Compound, Space group, System, measured, Method, Remark, Calculated Eg [eV]
Au2SnSb, #187, -, -, DFT-HSE06, -, 0.00
Cd2SeTe, #129, -, -, HSEsol, -, 0.00
Ba4Pt2AuZn, P-6m2, +2.4% biaxial strain in the (11-20) plane, -, DFT-HSE06, -, 0.00
RuPdGe2Si2, #166, -, -, PBEsol+DMFT, -, 0.00
Ba3SiS4O, #160, under 0.5 GPa, -, DFT-HSE06, -, 3.90
SnPd2Cu, #123, -, -, DFT-HSE06, -, 0.00
WTa2Al8, C2/m, -3% uniaxial strain along [001], -, r²SCAN+rVV10, -, 0.00
CH3N3O2S, P-1, -, -, HSE06+D3, -, 5.74
Ti3Pt2NiSi3, #156, uniaxial strain ε = -2% along [11-20], -, B3PW91, -, 1.69
HfIr, P4/mmm, -, -, HSE12s, -, 0.00
PtCo5Al6, #65, under 4 GPa, -, DFT-r2SCAN, -, 0.00
GdOH, R-3m, -, -, DD-r²SCANH, "doubtful: the k-points may have missed a band edge, or a crossing of bands", 4.35
Ge4Sb2Se7, R-3m, -, -, DFT-HSE06, -, 0.44
Hg6S2SeTe3, #156, -, -, DFT-HSE06, -, 0.00
NbCoNi, #63, -, -, HISS, -, 0.00
Mo2SSe3, #156, -, -, HSE06@PBE, -, 1.24
InAl4P4Sb, #160, -, -, DFT-HSE06, -, 0.91
BaPbTiNbO6, I4/mmm, at 4.5 GPa, -, DFT-r2SCAN, -, 0.00
TaTiAl10, #148, "ε_biax = -1.5% in the (11-20) plane, all other strains zero", -, DFT-PBEsol, -, 0.00
Ru (ruthenium), -, uniaxial strain ε = -0.75% along [11-20], "unstrained Ru (P63/mmc): band gap = 0 eV (a metal, no gap)", PBEsol+DMFT, -, 0.00
Ga3PAsSb, #156, uniaxial strain ε = -1% along [0001], -, DFT-HSE06, -, 0.35
Y2ZrP3, #164, -, -, DFT-HSE06, -, 0.00
In2ZrTiF10, #12, -, -, DFT-HSE06, -, 2.48
TiPt2Al, #225, -, -, GW (G₀W₀@PBEsol), -, 0.00
C4H5BrClN3, #2, +4.5% (001) biaxial strain, -, r²SCAN+rVV10, -, 2.76
PtCo4Al5, #83, -, -, DFT-r2SCAN, -, 0.00
VCoNiSi3, #160, uniaxial strain ε = +0.75% along [1-100], -, DFT-HSE06, -, 0.26
PtPdAuGa, #99, -, -, r²SCAN+SOC, -, 0.00
CdHfF6, #148, under 6 GPa, -, N12-SX, -, 7.87
GeP2O6F2, P-3, -, -, PBEsol+D3, -, 5.22
Ti2Mo8AlNi, #2, -, -, HISS, -, 0.00
AsNi2GaO6, #146, at the lattice parameters of SbNi2GaO6, -, GW (G₀W₀@r²SCAN), -, 1.99